Computed values

| compound | symmetry | case | method | remark | result | expt. |
|---|---|---|---|---|---|---|
| TaRu₅Si₄ | P4/mmm | +0.75% biaxial strain in the (110) plane | HSE06 | - | mean density of states in a window of roughly ±0.2 eV centred on E_F 0.293 states/eV per atom; mean biaxial stress (tension positive) 2.389 GPa | - |
| W₄Cu | I4/mmm | - | r2SCAN+SOC | - | mean density of states in a window of roughly ±0.2 eV centred on E_F 0.795 states/eV per atom | - |
| CdZn₃SeTeS₂ | Pmm2 | - | r²SCAN | without LO-TO splitting | highest phonon wavenumber at q = 0 (without LO–TO splitting) 306 cm⁻¹ | - |
| AlB2-type NbB₂ | - | - | optB88-vdW | - | mean density of states in a window of roughly ±0.4 eV centred on E_F 0.368 states/eV per atom | - |
| W2Nb2GeSi7 | P4mm | - | r2SCAN+SOC | - | ΔH_f -0.3 eV/atom | - |
| 4Hb-TaS2 | P63/mmc | +1% biaxial strain in the (0001) plane | optB86b-vdW | - | volume 19 Å3/atom | unstrained TaS2 (Fmm2): volume 35.06 Å³/atom (diffraction) |
| BN | F-43m | +2.25% shear strain between [110] and [001] | non-SCC DFTB (tight binding) | - | total energy per atom referenced to zero strain 3.152 meV/atom; σ_shear 7.069 GPa | - |
| PbTi₂SnO₆ | Amm2 | +3.6% biaxial strain in the (001) plane | r²SCAN | - | volume 13 Å3/atom | - |
| BiPS₂I₂ | Pm | - | PBEsol+D3 | - | volume 29 Å3/atom | - |
| Cs₅AuO₂Se | P4/mmm | - | SevenNet-0 (machine-learned potential) | - | volume 39 Å3/atom | - |
| Ca₄SeS₂Te | Pmmm | - | PET-MAD-S 1.6 (machine-learned potential) | - | Hill-averaged shear modulus G_H 34.73 GPa; Young's modulus (Voigt–Reuss–Hill average) 84.78 GPa; ν (Hill average) 0.221; longitudinal sound velocity v_l (polycrystalline) 5.333 km s⁻¹; polycrystalline shear wave velocity 3.193 km s⁻¹; Debye characteristic temperature from elastic data 353.9 K | - |
| Sr₂Ca₂Mg₂AsP₃ | Cm | - | HISS | - | calculated energy gap 2.1 eV | - |
| CdMg₃Te₄ | Pmm2 | - | LDA | - | calculated minimum direct energy gap 1.645 eV | CdMg3Te4 (alloy, F-43m): band gap 2.8 eV (film) |
| In₅P₄Sb | I-4m2 | -3% biaxial strain in the (001) plane | PET-OMAD-S (machine-learned potential) | - | softest optical mode frequency at q = 0 (negative if unstable) 38.65 cm⁻¹ | - |
| NbVFe | Imma | - | HSE06 | - | calculated energy gap 0.0 eV | - |
| Cd2ScGe | P4/mmm | - | PBEsol | doubtful | room-temperature resistivity 12 uOhm cm | - |
| CaY2Cu2Au | I4mm | - | r²SCAN | without LO-TO splitting | highest phonon wavenumber at q = 0 (without LO–TO splitting) 200 cm⁻¹ | - |
| LaRuIrB₂ | I-4m2 | on the lattice of LaRuCoB2 | mBEEF | - | mean density of states in a window of roughly ±0.2 eV centred on E_F 0.391 states/eV per atom | - |
| Sr₆Bi₃IBr₂ | C2/m | - | PBEsol | doubtful | static k value 17 | - |
| Sc2InAlN4 | P4mm | +1.5% biaxial strain in the (001) plane | TPSSh | - | calculated energy gap 1.0 eV | - |
| MgZnO₂ | C222 | on the lattice of CdZnO2 | HSE06 | - | calculated minimum direct energy gap 3.072 eV | MgZnO2 (alloy, P63mc): band gap 4.5 eV (film) |
| Y₄AsS₃ | I4/mmm | - | PBEsol | - | room-temperature resistivity 20 uOhm cm | - |
| Hf₆Nb₂CrIn₃ | Cmmm | - | r2SCAN+rVV10 | - | mean density of states in a window of roughly ±0.4 eV centred on E_F 0.793 states/eV per atom; ΔH_mix relative to Hf₂CrIn (P4/mmm) and Hf₂NbIn (P4/mmm) 15.64 meV/atom | - |
| CsRbTl2Hg2S4 | P2 | -0.5% biaxial strain in the (001) plane | PET-OMat-S (machine-learned potential) | - | volume 39 Å3/atom | - |